DFT results

Calculations on triclinic Li6Mg2Ta5Sb5O30 (P1, #1) with r2SCAN, an upper bound yield an energy gain from the polar distortion of 1.4 meV per atom and a polarisation reversal barrier of 12.3 meV per atom.
With r2SCAN+U, we obtain for cubic NiO2 (Fd-3m, #227) a formation enthalpy of -0.68 eV atom⁻¹.
Calculations on orthorhombic Zn5(CN2)4(OH)F (Imm2, #44) with DD-r2SCANH with spin-orbit coupling yield a DD-r²SCANH Eg(min. direct) − Eg(fundamental) of 0.00 eV.
With r2SCANh, we obtain for monoclinic Rb4NaLu3Ta2O12 (P21, #4) a net magnetization of 0.00 μB/atom.
With r2SCAN meta-GGA, we obtain for orthorhombic ZnAlRhO4 (Imma, #74) an optical dielectric constant calculated with r2SCAN of 4.80.
Calculations on monoclinic NbV2O6 (Pc, #7) with r2SCAN+U yield a shear modulus of elasticity of 96 GPa and a Young's modulus of elasticity of 248 GPa.
With r2SCAN meta-GGA, we obtain for Zn2Ga2O5 (R3m) a shear modulus of elasticity of 53 GPa and a Young's modulus of elasticity of 145 GPa.
With r2SCANh, we obtain for monoclinic Tl2NiMnO6 (P21/c, #14) a formation enthalpy of -1.25 eV atom⁻¹.
Calculations on orthorhombic GeAs2 (Pnma, #62) with HSE06+D3 (remark: relaxed again to a volume 9% smaller than its try's) yield a frequency of the highest optical mode at Γ calculated with the HSE06 hybrid functional, neglecting LO–TO splitting of 321 1/cm, a relative contribution of the most intense peak to the total infrared intensity at the HSE06 level of 44 %, an integrated molar absorption coefficient of the strongest IR line at the HSE06 level of 113 km/mol per formula unit, a total IR intensity per unit volume (HSE06) of 3.93 km/mol per Å³ and a strongest IR-active phonon frequency from the HSE06 hybrid functional of 262 1/cm.
With HSE06 hybrid DFT, we obtain for orthorhombic TeO2 (Fdd2, #43) a net magnetization of 0.00 μB/atom.
Calculations on Sn3As4 (P-43m) with r2SCAN+rVV10 yield a shear modulus of elasticity of 26 GPa and a Young's modulus of elasticity of 66 GPa.
Calculations on VW2Mo2 (C2/m) with r2SCAN meta-GGA yield a cell volume per atom of 15.3 Å³ per atom.
Calculations on ScZrH6 (Pm-3) (spin-orbit: if heavy) with anisotropic Eliashberg theory in r2SCAN yield an anisotropic Eliashberg Tc with the r2SCAN functional (incl. SOC correction, if any) of 16.1 K.
With r2SCAN+rVV10, we obtain for monoclinic Ta4WSb3As (Cm, #8) a cell volume per atom of 19.9 Å³ per atom.
In the lab, La2Hf2O7 (Fd-3m) shows a band gap of 5.6 eV (film, photoconductivity). Calculations on pyrochlore La2Hf2O7 (Fd-3m, #227) with HSE06 hybrid DFT yield a theoretical bandgap energy of 5.98 eV.
With r2SCAN+rVV10, quasi-harmonic to first order, we obtain for tetragonal ordered In0.75Al0.25N (I-42m, #121) a mean linear thermal expansion coefficient at 300 K from r2SCAN of 3.6 ppm/K, a linear thermal expansivity α averaged from 300 K to 1000 K using the r2SCAN meta-GGA of 5.0 ppm/K, a thermodynamic Gruneisen parameter γth at T = 300 K from the r2SCAN meta-GGA of 0.78 and a (∂P/∂T)_V at 300 K (r2SCAN) of 1.68 MPa/K.
Calculations on the (112) face of tetragonal Sc2Ni2SnTe (P-4m2, #115) (non-spin-polarized) with r2SCAN+rVV10 yield a work function of 3.91 eV.
With r2SCAN meta-GGA, we obtain for the (100) face of monoclinic Ba2Pb (C2/m, #12) an ionisation energy of 1.99 eV.
Calculations on AgMnF6 (P-1) with r2SCAN+U yield a Λ50 (r2SCAN+U phonon BTE, 300 K) of 10.6 nm and a four-phonon contribution to the total scattering rate of heat-carrying phonons at 300 K (BTE, r2SCAN+U) of 21.3 %.
Calculations on hexagonal Ba5Y3Zn3TaO15 (P63mc, #186) with r2SCAN meta-GGA yield a mass per unit volume of 6.48 g/cc and a cohesive energy of 5.82 eV atom⁻¹.
Experiment gives IrTe2 (P-3m1) a plasma energy of 4.84 eV (single crystal, in the basal plane, 300 K, reflectance). Calculations on IrTe2 (P-3m1) with r2SCAN, from the optical spectrum yield a free-carrier plasma energy of 5.18 eV.
With r2SCAN, from the optical spectrum, we obtain for trigonal La4Ta4W5O27 (P-3c1, #165) (wavelength: 633, thickness: 10) a free-carrier plasma energy of 3.50 eV.
Calculations on the (101) surface of C49 TiSi2 (Cmcm) with r2SCAN+rVV10 yield a γ_surf of 1.95 J/m^2.
With r2SCAN meta-GGA, we obtain for orthorhombic Ca2OCl2 (Ibam, #72) (remark: or more) a hole effective mass in the heaviest direction of 50 m_e.